Compound & Space group & System & Method & Remark & Result & experiment \\
\hline
Hf2GeSiTe2 & P-4m2 & neutral O interstitial, 24-atom cell, from the pure elements & PBEsol & - & formation enthalpy -2.33 eV & - \\
LuNaSSe & I4$_1$md, tetragonal & neutral Na$_{\mathrm{Lu}}$ defect, periodic cell with 32 atoms & PBE & doubtful: the moment doesn't fit the electron count, so bands are partly filled on this k-mesh & net μ$_{spin}$ per cell 0.876 μB; maximum atom-resolved spin moment 0.092 μB & - \\
Ga-Al compound GaAl$_{11}$ & Amm2, orthorhombic & neutral v$_{\mathrm{Al}}$ defect (site 7 of 8), Ga-rich limit, 36-atom supercell & PET-OMAD-S (machine-learned potential) & - & formation enthalpy 0.62 eV & - \\
Sn3Si & P-4m2 & - & PBEsol & - & highest Gamma-point phonon wavenumber of the calculated cell 319.4 cm^-1; enthalpy of mixing ΔH$_{mix}$ with respect to pure Fd-3m silicon and Fd-3m tin 101.6 meV atom⁻¹ & - \\
orthorhombic GeS & Pnma & sheet, 1 layer & vdW-DF & doubtful: it includes the strain energy of another functional's geometry & formation enthalpy -0.31 eV/atom & - \\
cobalt nickel silicide (CoNiSi$_4$) & Imma, orthorhombic & - & r2SCAN & - & density of states N(E) averaged over approximately E$_F$ ± 0.4 eV 0.176 states/eV per atom & - \\
petříčekite (copper diselenide) & - & (100)-oriented surface, 7.6 Å thin film & r2SCAN & - & work function 5.15 eV & - \\
AsGa$_4$NP$_2$ & Pm, monoclinic & - & revPBE+D3 & - & density of states N(E) averaged over approximately E$_F$ ± 0.4 eV 0.025 states/eV per atom & - \\
KInS2 & R-3m & - & r2SCAN & - & volume 24.0 A^3/atom & KInS2 (C2/c): volume 27.91 Å³/atom (diffraction) \\
tetradymite-type Bi$_2$SeTe$_2$ & - & - & PET-OMat-S+D3(BJ) (machine-learned potential) & - & volume 31.6 A^3/atom & - \\
Nb3Sb & P42/mmc & under -1.6% of biaxial strain in the (001) plane & LDA & doubtful & density of states N(E) averaged over approximately E$_F$ ± 0.4 eV 0.566 states/eV per atom & - \\
lanthanum copper silicide (LaCu$_2$Si$_2$) & I4/mmm, tetragonal & (100)-oriented surface, 6.2 Å thin film & PBE & - & density of states N(E) averaged over approximately E$_F$ ± 0.2 eV 0.610 states/eV per atom & - \\
TiO$_2$ (titanium dioxide) & P3$_2$21, trigonal & (10-11)-oriented surface, 3.9 Å thin film & Buckingham (force field) & - & surface energy per unit area 0.64 J/m^2 & TiO2 (rutile, P42/mnm): mean surface energy 2.2 J/m² (surface enthalpy) \\
1T-CrTe2 & P-3m1 & - & PBEsol & - & magnetization M 0.82 Bohr magnetons per atom & saturation moment per atom 0.7 μB (magnetisation) \\
Ag-Pd-Sn compound Ag$_2$PdSn & Pmmn, orthorhombic & - & PBE & doubtful: it includes the strain energy of another functional's geometry & formation enthalpy -0.14 eV/atom & - \\
SiGe7 & Amm2 & Al substituting for Ge (site 2 of 5), 1 in 28 & vdW-DF-cx & doubtful: it includes the strain energy of another functional's geometry & substitution energy 0.23 eV & - \\
beta-Ga2O3 & C2/m & - & RPBE & - & calculated minimum direct band gap 2.054 eV & smallest direct gap 4.9 eV (β, ARPES) \\
MgO (magnesium oxide) & - & - & HSEsol & - & calculated VBM–CBM gap 6.41 eV & band gap 7.8 eV (magnesia) \\
C$_3$N$_5$Zr$_8$ & Cm, monoclinic & - & PBEsol & - & a 10.79 Å; cell parameter along the b axis 3.251 Å; c 11.26 Å; interaxial angle β in the conventional cell 100.0 deg & - \\
MoSSe & P-3m1, trigonal & 2D slab, 2-layer & rVV10 & - & CBM depth below vacuum 4.74 eV & - \\
rubidium thallium oxide (RbTlO) & P4/nmm, tetragonal & (100)-oriented surface, 12.7 Å thin film & PBE+D3 & - & ionization potential 3.46 eV & - \\
scheelite zirconium germanate & - & (001)-oriented surface, 7.9 Å thin film & PBE & - & CBM depth below vacuum 3.54 eV & - \\
Bi$_2$InSbTe$_6$ & - & neutral v$_{\mathrm{Te}}$ defect (site 6 of 6) in a sheet, periodic cell with 20 atoms & PBE & doubtful & work function 4.74 eV & - \\
ordered Cs$_2$Hf$_{0.5}$Zr$_{0.5}$Br$_6$ & R-3m, rhombohedral & - & HSE06@PBE & - & calculated VBM–CBM gap 4.33 eV & - \\